Simulation summary

We ran PBEsol on CuPt-ordered InAlP2 in R3m (remark: without LO-TO splitting) and found that its highest phonon wavenumber at q = 0 (without LO–TO splitting) is 418 cm⁻¹.
As measured, Mg2Sn (antifluorite, Fm-3m) at ambient pressure has a highest zone-centre phonon of 221 cm⁻¹ (ceramic, 300 K, Raman spectroscopy). We ran PBEsol on antifluorite Mg2Sn in Fm-3m (external pressure of 3 GPa) (remark: without LO-TO splitting) and found that its highest phonon wavenumber at q = 0 (without LO–TO splitting) is 236 cm⁻¹.
As measured, LiO (P63/mmc) has a highest zone-centre phonon of 790 cm⁻¹ (powder, Raman). We ran PBEsol on hexagonal LiO in P63/mmc (remark: without LO-TO splitting) and found that its highest phonon wavenumber at q = 0 (without LO–TO splitting) is 829 cm⁻¹.
We ran MACE-MPA-0 (machine-learned potential) on Ru2CuNi in P3m1 (remark: without LO-TO splitting) and found that its highest phonon wavenumber at q = 0 (without LO–TO splitting) is 232 cm⁻¹.
We ran PBEsol on tetragonal TiZr2N3 in I4/mmm (remark: without LO-TO splitting) and found that its highest phonon wavenumber at q = 0 (without LO–TO splitting) is 615 cm⁻¹.
We ran MACE-MPA-0 (machine-learned potential) on orthorhombic InGaNAs in Pmm2 (remark: doubtful: it relaxed to a cell whose proportions differ from the given one's by over 8%; without LO-TO splitting) and found that its highest phonon wavenumber at q = 0 (without LO–TO splitting) is 419 cm⁻¹.
In experiments on unstrained BP (zinc blende, F-43m), the highest zone-centre phonon is 794 cm⁻¹ (300 K, Raman scattering). We ran PBEsol on zinc-blende BP in F-43m ((001)-plane biaxial strain: +3%, cell clamped out of plane) (remark: without LO-TO splitting) and found that its highest phonon wavenumber at q = 0 (without LO–TO splitting) is 766 cm⁻¹.
When tetragonal Ti2CuAg in P4/mmm is calculated with PET-OMAD-S (machine-learned potential) (remark: without LO-TO splitting), the highest phonon wavenumber at q = 0 (without LO–TO splitting) is 238 cm⁻¹.
We ran r2SCAN on anti-CdI2-type Ag2F (+1% uniaxial strain parallel to [1-100]) (remark: without LO-TO splitting) and found that its highest phonon wavenumber at q = 0 (without LO–TO splitting) is 260 cm⁻¹.
We ran PET-OMat-S (machine-learned potential) on trigonal Ta3TiC2 in P3m1 (remark: without LO-TO splitting) and found that its highest phonon wavenumber at q = 0 (without LO–TO splitting) is 629 cm⁻¹.
When trigonal Zr2NbCN2 in P-3m1 is calculated with PBEsol (remark: without LO-TO splitting), the highest phonon wavenumber at q = 0 (without LO–TO splitting) is 610 cm⁻¹.
We ran PBEsol on tetragonal YAg2B2C in I4/mmm (remark: without LO-TO splitting) and found that its highest phonon wavenumber at q = 0 (without LO–TO splitting) is 1447 cm⁻¹.
We ran PBEsol on trigonal CdZnS2 in P3m1 (remark: without LO-TO splitting) and found that its highest phonon wavenumber at q = 0 (without LO–TO splitting) is 325 cm⁻¹.
When trigonal GaAlP2 in P3m1 is calculated with PBEsol (remark: without LO-TO splitting), the highest phonon wavenumber at q = 0 (without LO–TO splitting) is 436 cm⁻¹.
In experiments on InN (F-43m), the highest zone-centre phonon is 457 cm⁻¹ (film, Raman scattering). When hexagonal InN is calculated with PET-OMAD-S (machine-learned potential) (remark: without LO-TO splitting), the highest phonon wavenumber at q = 0 (without LO–TO splitting) is 555 cm⁻¹.
When tetragonal Cu2TlS2 in I4/mmm is calculated with PET-OMAD-S (machine-learned potential) (remark: without LO-TO splitting), the highest phonon wavenumber at q = 0 (without LO–TO splitting) is 286 cm⁻¹.
When cubic CaCl2 in Fm-3m is calculated with PBEsol (remark: without LO-TO splitting), the highest phonon wavenumber at q = 0 (without LO–TO splitting) is 194 cm⁻¹.
We ran PET-OMAD-S (machine-learned potential) on trigonal HfMoCP in P3m1 (remark: without LO-TO splitting) and found that its highest phonon wavenumber at q = 0 (without LO–TO splitting) is 602 cm⁻¹.
We ran PET-OMAD-S (machine-learned potential) on fluorite-type SrCl2 (external pressure of 1 GPa) (remark: without LO-TO splitting) and found that its highest phonon wavenumber at q = 0 (without LO–TO splitting) is 186 cm⁻¹.
In the lab, LiCl (Fm-3m) shows a highest zone-centre phonon of 201 cm⁻¹ (film, far-infrared transmission). We ran PBE on rock-salt LiCl in Fm-3m (external pressure of 2.5 GPa) (remark: without LO-TO splitting) and found that its highest phonon wavenumber at q = 0 (without LO–TO splitting) is 215 cm⁻¹.
When tetragonal LiAlGeO4 in I-4 is calculated with PBEsol (remark: without LO-TO splitting), the highest phonon wavenumber at q = 0 (without LO–TO splitting) is 815 cm⁻¹.
When CdCl2 in R-3m (at 1.5 GPa) is calculated with PBE+D3(BJ) (remark: without LO-TO splitting), the highest phonon wavenumber at q = 0 (without LO–TO splitting) is 237 cm⁻¹.
We ran PET-OMAD-S (machine-learned potential) on CaCd2Sb2 in P-3m1 (remark: without LO-TO splitting) and found that its highest phonon wavenumber at q = 0 (without LO–TO splitting) is 166 cm⁻¹.
Experimentally, BN (hexagonal, AA' stacking, P63/mmc) has a highest zone-centre phonon of 1367 cm⁻¹ (infrared spectroscopy). We ran PET-OMAD-S (machine-learned potential) on wurtzite BN (remark: without LO-TO splitting) and found that its highest phonon wavenumber at q = 0 (without LO–TO splitting) is 1130 cm⁻¹.
When rock-salt TiC in Fm-3m (external pressure of 9 GPa) is calculated with PBEsol (remark: without LO-TO splitting), the highest phonon wavenumber at q = 0 (without LO–TO splitting) is 572 cm⁻¹.
When AlB2N2P in P3m1 (-0.75% biaxial strain in the (0001) plane) is calculated with PBEsol (remark: without LO-TO splitting), the highest phonon wavenumber at q = 0 (without LO–TO splitting) is 1037 cm⁻¹.
In experiments on KCl (Fm-3m) at ambient pressure, the highest zone-centre phonon is 145.4 cm⁻¹. When rock-salt KCl (external pressure of 4 GPa) is calculated with PBEsol (remark: without LO-TO splitting), the highest phonon wavenumber at q = 0 (without LO–TO splitting) is 193 cm⁻¹.
We ran PBEsol on NaAsCO in R3m (remark: without LO-TO splitting) and found that its highest phonon wavenumber at q = 0 (without LO–TO splitting) is 1909 cm⁻¹.
When trigonal CdZnSe2 in P3m1 is calculated with PET-OMAD-S (machine-learned potential) (remark: without LO-TO splitting), the highest phonon wavenumber at q = 0 (without LO–TO splitting) is 208 cm⁻¹.
We ran PBEsol on hexagonal AuBaAs in P-6m2 (remark: without LO-TO splitting) and found that its highest phonon wavenumber at q = 0 (without LO–TO splitting) is 154 cm⁻¹.
We ran PBEsol on AlB2-type NbB2 in P6/mmm (+2% uniaxial strain parallel to [11-20]) (remark: without LO-TO splitting) and found that its highest phonon wavenumber at q = 0 (without LO–TO splitting) is 802 cm⁻¹.
Experiment gives HgS (P3121) a highest zone-centre phonon of 342 cm⁻¹ (Raman and infrared spectroscopy). We ran PBEsol on HgS in P63mc (remark: without LO-TO splitting) and found that its highest phonon wavenumber at q = 0 (without LO–TO splitting) is 284 cm⁻¹.